tetragonal disodium oxide (space group #136) | PBEsol (remark: without LO-TO splitting) | highest Γ-point phonon frequency 348 cm⁻¹
monoclinic ordered As2Se1.5Te1.5 (space group #8), -1% equibiaxial strain in (100) | evGW@r2SCAN | calculated minimum direct band gap 0.807 eV
tetragonal In3Ti (space group #139) | PBEsol | formation energy from the elements -0.1 eV per atom
TaAuNi2 (space group I4/mmm) | HSE06 | DOS within ~0.2 eV of EF 0.652 states/eV per atom | ⟨vF⟩ 2.681 10⁵ m/s
cubic RhSn2 (space group #225) | WC | volume per atom 21 Å³ per atom; vs observed: RhSn2 (I4/mcm): volume = 19.25 Å³/atom (diffraction)
monoclinic BeTe3Zn2 (space group #9) | HSE06 | volume per atom 27 Å³ per atom
trigonal CuSScSe (space group #156) | PBEsol (remark: doubtful) | one-third of the trace of the high-frequency dielectric tensor 12.20 | average κL at 300 K 2.856 W/(m K) | lattice thermal conductivity perpendicular to the c axis at 300 K 3.109 W/(m K) | lattice thermal conductivity in the c direction at 300 K 2.350 W/(m K) | direction-averaged lattice contribution to the thermal conductivity at 300 K with every element isotopically pure 2.872 W/(m K) | orientationally averaged refractive index in the long-wavelength limit 3.493
orthorhombic BaInPdZn2 (space group #44), P = 2 GPa | PBEsol | lowest zone-center optical phonon frequency (negative if imaginary) -27.58 cm⁻¹
cubic AlLiPdTi (space group #216) | WC | calculated energy band gap 0.9 eV
hexagonal MgPPt (space group #187) | PBEsol | B0 109 GPa
GaSiTe3 (space group C2/m) | HSE06 | calculated minimum direct band gap 0.838 eV
orthorhombic Al4PtRh3 (space group #47) | PBEsol | formation energy from the elements -1.0 eV per atom
rock-salt gallium(III) nitride | DSH | calculated energy band gap 2.4 eV; vs observed: GaN (2H, P63mc): band gap = 3.44 eV (direct)
tetragonal CoFe2Pt2 (space group #107) | PBEsol | volume per atom 13 Å³ per atom
GaAlTeS (space group P3m1), -2.4% biaxial strain in the (0001) plane | LDA | volume per atom 24 Å³ per atom
SrLaO4 (space group Cm), +2.25% biaxial strain in the (100) plane, other dimensions held | PBEsol | calculated energy band gap 0.0 eV
wurtzite indium(III) nitride | CAM-B3LYP | volume per atom 15 Å³ per atom; vs observed: volume = 15.39 Å³/atom (diffraction)
monoclinic HfPt10Ta (space group #12), (001)-plane biaxial strain: -3%, cell clamped out of plane | CHGNet 0.3.0 (machine-learned potential) | lowest zone-center optical phonon frequency (negative if imaginary) 53.34 cm⁻¹
rhombohedral Cd2MgS4Zn (space group #160) | GAM | lowest zone-center optical phonon frequency (negative if imaginary) 38.57 cm⁻¹
monoclinic Ga2S2Te (space group #9), ε_[100] = -3%, uniaxial | PBEsol | volume per atom 25 Å³ per atom
rhombohedral In2OSc2 (space group #166) | LDA (remark: doubtful: it includes the strain energy of another functional's geometry) | formation energy from the elements -1.6 eV per atom
LiTi2C (space group Cm) | HSE06 | volume per atom 15 Å³ per atom
Gd3HfO (space group P-4m2) | HSE06 (remark: doubtful: the cells may be in different spin or electronic states, so their differences needn't come from the stated change) | DOS within ~0.4 eV of EF 0.604 states/eV per atom
tetragonal BrIK4O (space group #107) | PBEsol (remark: doubtful) | reciprocal of the direction-averaged inverse hole effective mass 1.508 mₑ